DFT results

Within revTPSS, La2NiSnO6 (P4/mmm, no. 123) is found to have a calculated band gap of 0.00 eV.

NiCu (Pm-3m, no. 221) was studied in PBEsol+DMFT, where its largest lasting moment of a d shell in the paramagnet equals 0.269 μB, its largest instantaneous moment of a d shell equals 0.991 μB and its mass enhancement of the quasiparticles equals 2.053.

Within SevenNet-0 (machine-learned potential), CdGa2O4 (R3m, no. 160) is found to have a shear modulus (Hill average) of 32.36 GPa, a Young's modulus (Hill average) of 90.75 GPa, an elastic constant C11 of 227.8 GPa, an elastic constant C12 of 124.7 GPa, an elastic constant C13 of 108.5 GPa and an elastic constant C33 of 253.3 GPa.

BaTiS4 (C2/c, no. 15) (+2% biaxial strain in the (100) plane) was studied in WC, where its calculated smallest direct gap equals 1.401 eV.

Within EAM (force field), Mo2WPt6Cu3 (Cmmm) (+1% biaxial strain in the (001) plane) is found to have an energy relative to the unstrained cell of 0.918 meV/atom and a mean in-plane stress, positive in tension of 0.960 GPa.

Ga3AlN2As2 (Pm, no. 6) was studied in r2SCAN, where its volume equals 16.2 Å³ per atom.

Within MACE-MPA-0 (machine-learned potential), MgCo2 (Fd-3m, no. 227) is found to have a longitudinal speed of sound in a polycrystal of 5.913 km/s, a transverse speed of sound in a polycrystal of 3.126 km/s and an elastic Debye temperature of 437.2 K.

TaW5Cr (Fmm2, no. 42) was studied in HSE06, where its volume equals 15.5 Å³ per atom.

Na2ZnSnTe4 (I-4, no. 82) was studied in PBEsol (remark: doubtful: it relaxed to a cell whose proportions differ from the given one's by over 8%), where its formation energy equals -0.47 eV per atom.

Within SG4, Yb4SiSe3 (P2/c) (remark: doubtful: it includes the strain energy of another functional's geometry) is found to have an energy relative to the I4/mmm order of -10.86 meV/atom.

CrNiF6 (R-3, no. 148) (-3% biaxial strain in the (0001) plane) was studied in GAM, where its net magnetic moment equals 0.00 μB per atom.

CoPd4Ni2Au (P4mm, no. 99) was studied in PBEsol+DMFT, where its largest lasting moment of a d shell in the paramagnet equals 1.869 μB and its largest instantaneous moment of a d shell equals 1.987 μB.

Hg4Cd2SeTe5 (Cm) was studied in HSE06, where its calculated smallest direct gap equals 0.317 eV.

CoIrAl (F-43m, no. 216) (spins up-up-down) was studied in PBEsol (remark: doubtful), where its energy relative to the parallel start equals 132.7 meV per Co atom.

Within PET-MAD-S 1.6 (machine-learned potential), Y3Ge7 (Cmmm) is found to have a formation energy of -0.55 eV per atom.

Within HSE06, InGa2Al3P6 (P3m1, no. 156) (remark: doubtful) is found to have a mean electron effective mass of 0.42 electron masses.

Pd5AuCu8 (Amm2) was studied in r2SCAN (remark: doubtful: two programs disagree under PBEsol), where its lattice constant c equals 22.60 Å.

NiAl2Se4 (C2/m) was studied in r2SCAN (remark: not the ground state; doubtful), where its calculated band gap equals 0.00 eV.

Ba3Ca2Nb4O15 (P3m1, no. 156) was studied in SevenNet-0+D3(BJ) (machine-learned potential) (remark: without LO-TO splitting), where its highest zone-center phonon frequency equals 842 cm⁻¹.

C4H5IN2O (P-1, no. 2) (at 8 GPa) was studied in r²SCAN+D3(BJ), where its lattice constant a equals 6.163 Å, its lattice constant b equals 6.897 Å, its lattice constant c equals 6.476 Å, its density equals 3.190 g/cm³, its mean distance to the nearest neighbour equals 1.236 Å and its shortest distance from I to its first shell of neighbours equals 2.021 Å. When C4H5IN2O (P-1) is measured, a = 6.526, b = 7.349, c = 7.64 Å (single crystal, 293 K, single-crystal diffraction, on the paper's own axes).

Mo3S3Se2Te (Cm, no. 8) was studied in HSE06+D3(BJ) (remark: doubtful: it includes the strain energy of another functional's geometry), where its formation energy equals -0.81 eV per atom.

LaAlSe3 (R-3c, no. 167) was studied in PBEsol+D3, where its mean electron effective mass equals 0.70 electron masses.

Within r2SCAN, TlAgCdS2 (P2/c, no. 13) is found to have a density of 6.206 g/cm³, a mean distance to the nearest neighbour of 2.573 Å, a lattice constant a of 6.964 Å, a lattice constant b of 5.631 Å, a lattice constant c of 6.920 Å and a β of the conventional cell of 105.5 °.

FeNb2TeS5 (Cm, no. 8) was studied in optB88-vdW, where its net magnetic moment equals 0.24 μB per atom.

Co2S (Cmcm, no. 63) (at 6 GPa) was studied in r²SCAN+D3(BJ), where its volume equals 12.6 Å³ per atom.

Within rev-vdW-DF2, NbPtS2Se2 (Pm, no. 6) (at 3 GPa) is found to have a density of states within about 0.2 eV of the Fermi level of 0.466 states/eV per atom.

Within optB88-vdW, Pd2PtC2 (C2, no. 5) (-4.5% biaxial strain in the (010) plane, other dimensions held) is found to have a density of states within about 0.2 eV of the Fermi level of 0.392 states/eV per atom.

Within PBEsol, Co2In (P6_3/mmc, no. 194) is found to have a volume of 13.4 Å³ per atom.

Tl2TeO4 (I4/mmm, no. 139) was studied in SevenNet-0 (machine-learned potential) (remark: doubtful: it relaxed to a cell whose proportions differ from the given one's by over 8%; without LO-TO splitting), where its highest zone-center phonon frequency equals 639 cm⁻¹.

NbSn3S7Se (R3m, no. 160) was studied in TASK, where its density of states within about 0.4 eV of the Fermi level equals 0.301 states/eV per atom.

TlAlW2O8 (P-3m1) was studied in PBEsol, where its lowest optical phonon at the zone centre (negative if imaginary) equals 30.68 cm⁻¹, its mean electronic relative permittivity equals 3.305, its onset of strong absorption (10 per μm) equals 4.711 eV, its reflectance at 589 nm equals 12.47 %, its refractive index at 589 nm equals 2.092 and its extinction coefficient at 589 nm equals 0.000.

Within r2SCAN, Fe2InO (I41/amd) (remark: not the ground state) is found to have a density of states within about 0.2 eV of the Fermi level of 0.412 states/eV per atom and a largest spin moment on one atom of 2.797 μB.